GaFrO2 (I-42d) by PBEsol -> volume per atom 18.1 Å³/atom
BaLiSb (P4/nmm) by HSE06 -> calculated E_g (direct) 0.816 eV
Zn3Pb2Se3Te2 (R3m), cell parameters taken from Cd2Zn3Se3Te2 by HSE06 -> calculated E_gap 1.08 eV
Ti3IrCo2 (P4/mmm) by r2SCAN (remark: doubtful) -> softest optical mode frequency at q = 0 (negative if unstable) 109.6 cm^-1
Br3F (Cmc21) by r²SCAN+D3(BJ) (remark: without LO-TO splitting) -> maximum zone-center phonon frequency (no LO-TO splitting) 451 cm^-1
Na3PTe4 (I-43m) by PBEsol -> isotropic shear modulus μ (Hill approximation) 6.35 GPa, Young's modulus (Voigt–Reuss–Hill average) 17.14 GPa, stiffness matrix element C11 28.30 GPa, stiffness matrix element C12 14.44 GPa, stiffness matrix element C44 5.99 GPa, ν_VRH 0.350
Sr2ScTaO6 (P4/mmm) by r2SCAN -> volume per atom 13.4 Å³/atom
AlRu3Sc2 (Cmmm) by r2SCAN -> mean density of states in a window of roughly ±0.2 eV centred on E_F 0.825 states/eV per atom, free-carrier plasma energy averaged over all directions 5.609 eV, direction-averaged ρλ 8.454 10⁻¹⁶ Ω m²
Be4SeO3 (P-43m) by r²SCAN+D4 -> highest Γ-point phonon frequency of the simulation cell 967.9 cm^-1
Pt2Ge2TeS (P21) by LDA -> volume per atom 18.4 Å³/atom
Ag4Pd2Ba (I4/mmm) by PBEsol -> softest optical mode frequency at q = 0 (negative if unstable) 65.82 cm^-1, phonon-induced electrical resistivity parallel to the basal plane at 300 K 14.62 μΩ-cm, phonon-limited resistivity along the c axis at 300 K 25.48 μΩ-cm, dimensionless electron–phonon coupling λ_el-ph 0.199, mean free path of electrons at 300 K 16.11 nm
L12 TiPt3 (Pm-3m) by r2SCAN -> volume per atom 15.1 Å³/atom [expt.: volume = 14.80 Å³/atom (diffraction)]
InPt2Fe (P4/mmm) by r2SCAN (remark: not the ground state) -> volume per atom 15.7 Å³/atom
solid hydrogen peroxide (HO) (P41212), +2.4% (110) biaxial strain, out-of-plane dimension fixed by LDA -> softest optical mode frequency at q = 0 (negative if unstable) 123.7 cm^-1
CuRbSe (P63/mmc) by PET-OMat-S (machine-learned potential) (remark: without LO-TO splitting) -> maximum zone-center phonon frequency (no LO-TO splitting) 166 cm^-1
Zn3HgCd3S7 (R3m) by r2SCAN (remark: doubtful) -> lattice thermal conductivity in the c direction at 300 K 1.193 W/(m·K)
Al2Pt2Ba (I4/mmm) by HSE12 -> calculated E_gap 0.00 eV
TiZrSe6 (Pm) by LDA (remark: doubtful: it includes the strain energy of another functional's geometry) -> formation enthalpy -0.96 eV/atom
GaAl2SrSi (I4mm) by PBEsol -> softest optical mode frequency at q = 0 (negative if unstable) 105.5 cm^-1
dinitrogen oxide (Pnma), external pressure of 1 GPa by HSE06+D3 -> volume per atom 14.4 Å³/atom
AuYSi (P-6m2) by AM05 -> mean density of states in a window of roughly ±0.2 eV centred on E_F 0.450 states/eV per atom, average electron speed at the Fermi level 6.146 10⁵ m/s
thallous tungstate (I-42m) by HSE12 -> volume per atom 27.8 Å³/atom
Al2GeSe (I-42d) by rSCAN -> directionally averaged hole effective mass (harmonic mean) 0.528 mₑ
BaAl2Ge2O8 (P-3) by HSE06 -> calculated E_gap 5.90 eV
Al3PtHf3Si2 (P-62m) by PBEsol -> softest optical mode frequency at q = 0 (negative if unstable) 51.59 cm^-1, phonon-induced electrical resistivity parallel to the basal plane at 300 K 119.5 μΩ-cm, phonon-limited resistivity along the c axis at 300 K 185.1 μΩ-cm, dimensionless electron–phonon coupling λ_el-ph 1.105, mean free path of electrons at 300 K 1.734 nm
barium monotelluride (P63/mmc) by WC -> calculated E_gap 1.31 eV
Nb4B2SnTe (P-6m2), +1.2% [11-20] uniaxial strain by r2SCAN -> softest optical mode frequency at q = 0 (negative if unstable) 87.99 cm^-1
h-boron nitride (P63/mmc), applied [0001]–[1-100] shear of +3% by r²SCAN+rVV10 -> calculated E_gap 4.70 eV [expt.: unstrained BN (hexagonal, P63/mmc): band gap = 5.9 eV (direct)]
GaIn3As4 (P3m1) by LDA -> volume per atom 26.3 Å³/atom
CuNb (Cmcm) by PBEsol -> bulk elastic modulus 180 GPa
Cu3Pd2Hg (P-3m1) by HSE06 (remark: doubtful: the cell and its end members may not have kept one structure) -> formation energy referenced to the Pm-3m phases of PdCu and HgCu -54.90 meV/atom
Heusler SnCo2Mn by HSE06 -> magnetic moment per atom 1.86 μ_B/atom [expt.: saturation moment per atom = 1.27 μB (saturation magnetisation)]